First-principles data

We ran HSE on GaTiF6 (space group P-1, #2) and found that its calculated direct gap E_g^dir is 3.27 eV.
We ran r²SCAN+rVV10 on C26H20N2O4S4 (space group P-1, #2) and found that its calculated direct gap E_g^dir is 1.22 eV.
We ran r²SCAN+rVV10 on C6H4N2O10Zn (space group C2/c, #15) and found that its calculated direct gap E_g^dir is 2.25 eV.
When CsCoO2 (space group Cmce) is calculated with HSE, the calculated direct gap E_g^dir is 3.05 eV.
We ran HSE on Fe(N2H5)2(SO4)2 (space group P-1, #2) and found that its calculated direct gap E_g^dir is 4.22 eV.
We ran HSE on TlCdCl3 (space group Pnma, #62) and found that its calculated direct gap E_g^dir is 4.29 eV, its calculated band gap with SOC is 3.75 eV and its calculated smallest direct gap including spin–orbit coupling (SOC) is 4.14 eV.
When ScInSnF6 (space group P3m1, #156) is calculated with HSE, the calculated direct gap E_g^dir is 4.24 eV, the calculated band gap with SOC is 3.96 eV and the calculated smallest direct gap including spin–orbit coupling (SOC) is 4.15 eV.
We ran HSE on Sb2TeBr (space group R-3m) and found that its calculated direct gap E_g^dir is 0.28 eV and its calculated band gap with SOC is 0.00 eV.
When C8H9ClN4O (space group P-1, #2) is calculated with HSE, the calculated direct gap E_g^dir is 4.34 eV and the calculated band gap with SOC is 4.34 eV.
When C16H16N4O6S2 (space group P-1) is calculated with HSE, the calculated direct gap E_g^dir is 3.91 eV and the calculated band gap with SOC is 3.75 eV.
We ran HSE on C12H10Ho2O16 (space group P-1, #2) (remark: 4f levels left out) and found that its calculated direct gap E_g^dir is 4.72 eV.
When BaWO4 (space group Cmcm, #63) is calculated with r²SCAN, the calculated direct gap E_g^dir is 2.57 eV and the calculated band gap with SOC is 2.47 eV.
We ran HSE on Rb2LiEuI6 (space group Fm-3m, #225) and found that its calculated direct gap E_g^dir is 0.45 eV.
When CsSrLaBr6 (space group P-31c) is calculated with HSE, the calculated direct gap E_g^dir is 5.90 eV, the calculated band gap with SOC is 5.76 eV and the calculated smallest direct gap including spin–orbit coupling (SOC) is 5.80 eV.
We ran HSE on Nd4N2Te3 (space group Pnma, #62) (remark: 4f levels left out) and found that its calculated direct gap E_g^dir is 1.60 eV, its calculated band gap with SOC is 1.33 eV and its calculated smallest direct gap including spin–orbit coupling (SOC) is 1.56 eV.
We ran HSE on AcWN3 (space group R3c, #161) and found that its calculated direct gap E_g^dir is 1.94 eV, its calculated band gap with SOC is 1.72 eV and its calculated smallest direct gap including spin–orbit coupling (SOC) is 1.84 eV.
We ran HSE on Co(H2PO2)Cl·H2O (space group Pbca, #61) and found that its calculated direct gap E_g^dir is 4.82 eV.
We ran HSE on Rb5Au3O2 (space group Pbam, #55) and found that its calculated direct gap E_g^dir is 1.99 eV, its calculated band gap with SOC is 1.83 eV and its calculated smallest direct gap including spin–orbit coupling (SOC) is 1.83 eV.
When Ba2ZnS3 (space group Pnma, #62) is calculated with HSE, the calculated direct gap E_g^dir is 2.91 eV and the calculated band gap with SOC is 2.89 eV. Measurements on Ba2ZnS3 (Pnma) find a band gap of 3.18 eV (powder, optical absorption spectrum).
We ran HSE on Li2BaTiSe4 (space group I-42m) and found that its calculated direct gap E_g^dir is 2.52 eV and its calculated band gap with SOC is 2.50 eV.
We ran HSE on Li2Ni3AsO8 (space group R-3) and found that its calculated direct gap E_g^dir is 2.60 eV.
We ran HSE on Sr3Al2(SeO3)6 (space group R-3c, #167) and found that its calculated direct gap E_g^dir is 5.51 eV and its calculated band gap with SOC is 5.39 eV.
We ran HSE on TiVCoAl (space group F-43m, #216) and found that its calculated direct gap E_g^dir is 1.05 eV.
When Li2Cu2ZrS4 (space group C2/m) is calculated with HSE, the calculated direct gap E_g^dir is 0.96 eV and the calculated band gap with SOC is 0.96 eV.
When Cs3Nb2Br9 (space group P63/mmc) is calculated with r²SCAN+rVV10, the calculated direct gap E_g^dir is 0.73 eV.
When BaN (space group C2/m, #12) is calculated with HSE, the calculated direct gap E_g^dir is 1.31 eV.
We ran HSE on CoSb2O4 (space group P42/m, #84) and found that its calculated direct gap E_g^dir is 3.08 eV and its calculated band gap with SOC is 3.00 eV.
We ran HSE on CsCO2F (space group P21/m) and found that its calculated direct gap E_g^dir is 6.91 eV and its calculated band gap with SOC is 6.84 eV.
We ran HSE on Na2UPuN4 (space group P2/m, #10) and found that its calculated direct gap E_g^dir is 1.91 eV.
We ran HSE on KLuBeS3 (space group Cmcm, #63) and found that its calculated direct gap E_g^dir is 3.68 eV and its calculated band gap with SOC is 3.57 eV.
When Sr2CoReO6 (space group R-3, #148) is calculated with HSE, the calculated direct gap E_g^dir is 1.27 eV.
When YCrBr6 (space group C2, #5) is calculated with HSE, the calculated direct gap E_g^dir is 3.24 eV.